1. Ti2Ta2NbWCo2 [P-4m2, No. 115], 2/2 superlattice: DFT (r2SCAN) density 11.72 g/cm³, mean distance to the nearest neighbour 2.694 Å, lattice constant a 4.403 Å, lattice constant c 12.46 Å, mean distance from Nb to its 8 nearest neighbours 2.701 Å, mean distance from W to its 8 nearest neighbours 2.692 Å
2. TiTaBi [P4/nmm, No. 129]: DFT (r2SCAN) (remark: doubtful: the average over energy may be far from the value at the Fermi level itself, and can even change the other way) density of states within about 0.4 eV of the Fermi level 0.632 states/eV per atom
3. CsRb2Au3As2 [R-3m]: OFR2 (remark: doubtful) mean electron effective mass 0.34 electron masses
4. CoFe3PdNi [Pm]: HSE12 density of states within about 0.4 eV of the Fermi level 0.310 states/eV per atom, spin polarisation near the Fermi level -43.64 %, largest spin moment on one atom 3.410 μB
5. gallium(II) selenide, isolated sheet, 2L, θ = 180°, Se aligned over a deeper Se atom: DFT (LDA) electron affinity 4.20 eV
6. Ge2BiAsSe2 [P2_1/m, No. 11], 2/2 superlattice: HSE06+D3(BJ) (remark: doubtful) theoretical band gap 0.43 eV
7. Au3Sn [Imm2, No. 44]: DFT (PBEsol) volume 18.8 Å³ per atom
8. Pb2SeS [P4/mmm, No. 123], 3/3 superlattice: DFT (r2SCAN) theoretical band gap 0.60 eV [expt.: PbS0.5Se0.5 (alloy, Fm-3m): band gap = 0.33 eV (300 K)]
9. BaSrCaMgCd2Sb2As2 [Cm, No. 8], 1/1 superlattice: hybrid DFT (HSE06) mean distance from Ba to its 11 nearest neighbours 3.670 Å, mean distance from Sr to its 11 nearest neighbours 3.615 Å
10. La2Rh4Si4ON [P4/mmm, No. 123], 1/1 superlattice: SevenNet-l3i5 (machine-learned potential) shear modulus (Hill average) 31.61 GPa, Young's modulus (Hill average) 89.24 GPa, Poisson's ratio (Hill average) 0.412, longitudinal speed of sound in a polycrystal 5.470 km/s, transverse speed of sound in a polycrystal 2.119 km/s, elastic Debye temperature 281.8 K
11. cobalt(II) selenide, isolated sheet, bilayer, 180° twist, Se on top of Co: optB86b-vdW density of states within about 0.2 eV of the Fermi level 0.904 states/eV per atom
12. AgPN2 [I-42d, No. 122]: PET-OMat-S+D3(BJ) (machine-learned potential) bulk modulus 187 GPa
13. Ca2Mg4Se3S3 [P2/c], 2 + 2 superlattice: DFT (LDA) (remark: doubtful) mean electron effective mass 0.44 electron masses
14. Hg2CuTi-type Mn2CoGe: DFT (PBEsol) (remark: doubtful) volume 11.3 Å³ per atom
15. AgHgAl2O4 [P-6m2]: rMGGAC density of states within about 0.4 eV of the Fermi level 0.289 states/eV per atom
16. HfZrFe7 [Cm], 1 + 1 superlattice: PBEsol+DMFT largest lasting moment of a d shell in the paramagnet 1.352 μB, largest instantaneous moment of a d shell 2.169 μB, mass enhancement of the quasiparticles 2.605
17. Ti6TeS [C2/m, No. 12], 2/2 superlattice: DFT (PBEsol) volume 16.2 Å³ per atom
18. MgZrNi4 [F-43m, No. 216]: DFT (r2SCAN) density of states within about 0.4 eV of the Fermi level 0.686 states/eV per atom, shear modulus (Hill average) 77.35 GPa, Young's modulus (Hill average) 200.9 GPa, elastic constant C11 243.9 GPa, elastic constant C12 127.4 GPa, elastic constant C44 93.55 GPa
19. Fe4Al3Si [P4/mmm]: PBEsol+DMFT largest lasting moment of a d shell in the paramagnet 0.534 μB, largest instantaneous moment of a d shell 1.695 μB, mass enhancement of the quasiparticles 1.569
20. Ru4SiGe [Pmc2_1, No. 26], 1/1 superlattice: r2SCAN+D3(BJ) formation energy -0.27 eV per atom
21. HfSnPb [Amm2, No. 38], 1/1 superlattice: DFT (r2SCAN) mean distance from Pb to its 12 nearest neighbours 3.269 Å
22. Zn2SnPbPBi2Sb [P1, No. 1], 1/1 superlattice: DFT (r2SCAN) theoretical band gap 0.00 eV
23. NiAs-type IrSn [P63/mmc]: PET-OMat-S (machine-learned potential) volume 19.9 Å³ per atom [expt.: volume = 19.05 Å³/atom (diffraction)]
24. CoFeAl4 [P4/mmm, No. 123]: hybrid DFT (HSE06) (remark: doubtful) formation energy -0.25 eV per atom